LaNiAsO6 (P6322); r2SCAN, Reuss's bound at 300 K; bulk modulus (Reuss bound) at 300 K calculated with r²SCAN 160.1 GPa
Cu2MgSnSe4 (I-4); r²SCAN; V/N 24 A^3/atom
TmHO (#62); r²SCAN; formation energy per atom -2.6 eV atom⁻¹
In3Te2S (#44); r²SCAN; net magnetic moment μ 0.0 μ_B/atom
Zr8Tc (201) (#12); r²SCAN; electron work function 3.7 eV
TlInF6 (#148); r²SCAN; formation energy per atom -2.4 eV atom⁻¹
NaInTe2 (#140); GW (G₀W₀@r2SCAN); calculated bandgap energy 1.7 eV
HgNbHS2 (P-6m2); r2SCAN+rVV10; calculated density 6.79 g/cm^3; decomposition energy (negative if stable) 18 meV per atom; atomization energy per atom 3.98 eV atom⁻¹
Y6Rh5Cu (#65); r²SCAN; net magnetic moment μ 0.0 μ_B/atom
InSbS3 (#160); HSE06+D3; absolute Raman efficiency of the dominant line above 50 cm⁻¹ at the HSE06 level 8302.2 10⁻⁹ per cm and steradian; sum of HSE06 scattering efficiencies of all Raman peaks above 50 cm⁻¹ excluding longitudinal optical phonons 31817.4 10⁻⁹ per cm and steradian; area of the most intense Raman band as a percentage of the total spectral area (HSE06) 26 %; HSE06 maximum zone-center phonon frequency without the non-analytical term correction 310 cm^-1
La2YTa2SbO12 (#15); HSEsol; total (electronic + ionic) dielectric constant 17
Hf2Ti5N9 (#12); r²SCAN; bulk modulus 266 GPa
CsCuHfSe3 (#63); HSEsol; formation energy per atom -1.3 eV atom⁻¹
Li2BeSi5 (#19); r²SCAN; calculated density 2.05 g/cm^3; decomposition energy (negative if stable) 68 meV per atom; atomization energy per atom 3.83 eV atom⁻¹
BaCu2Ge2O7 (#62), temperature: 300; Boltzmann equation in PET-OMat, on a structure that the potential relaxed and DFT didn't; directionally averaged lattice contribution to the thermal conductivity at 300 K (MLFF + BTE) 2.41 W/(m K); κ_L along the highest-κ_L direction (BTE, MLIP, 300 K) 2.96 W/(m K); lattice thermal conductivity along the least conductive direction at 300 K (BTE, machine-learned potential) 1.77 W/(m K); max-to-min anisotropy ratio of the phonon thermal conductivity at 300 K from BTE calculations with a machine-learned force field 1.67; direction-averaged LTC in the isotopically pure limit at 300 K (MLP-based phonon BTE) 2.42 W/(m K); mean frequency-normalised phonon linewidth at 300 K from MLIP-based Boltzmann transport 2.27 %
PbGe4Si3 (#121); r2SCAN+rVV10; calculated bandgap energy 0.2 eV
Zr2GaC MAX phase; r²SCAN; V/N 17 A^3/atom
alpha-P3N5 (C2/c); r²SCAN; bulk modulus 153 GPa [observed: P3N5 (Imm2): bulk modulus = 130.3 GPa (powder, high-pressure XRD)]
LiMg2TaN3F (#38); r²SCAN; hydrostatic charge constant (d_h) 14.0 pC/N; lowest eigenvalue of the piezoelectric strain tensor d_3jk (field along polar axis 3) -3.3 pC/N; maximum shear piezoelectric coefficient 98.2 pC/N; max. thickness-shear k² 58.7 %
Mo2P (#11); r²SCAN; net magnetic moment μ 0.0 μ_B/atom
OsRh3In4 (#229); r2SCAN+rVV10; formation energy per atom -0.3 eV atom⁻¹
Be2GeSiN4 (Pmn21), temperature: 300; Boltzmann equation in the hybrid HSE06; directionally averaged HSE06 κ_L at 300 K 87.0 W/(m K); smallest principal value of the HSE06 BTE lattice thermal conductivity tensor at 300 K 73.67 W/(m K); highest-to-lowest directional ratio of lattice thermal conductivity κ_l at 300 K obtained by solving the BTE with HSE06 1.36; HSE06-BTE average phonon linewidth normalized by frequency at 300 K 0.20 %; wave-like tunneling fraction of κ_L at 300 K from the Boltzmann transport equation with HSE06 0.24 %
MgNbN2 (#141); r²SCAN; reflectance difference between polarizations at 633 nm 14 points; imaginary part of the interband dielectric function averaged over 800–2500 nm 3.8; spectrally averaged (700–1350 nm) volume-normalised absorption of a small nanosphere in water 6.1 μm² per μm³; spectrally averaged (400–700 nm) volume-normalised absorption of a small nanosphere in water 25.7 μm² per μm³
VMo3N (#129); r²SCAN; net magnetic moment μ 0.0 μ_B/atom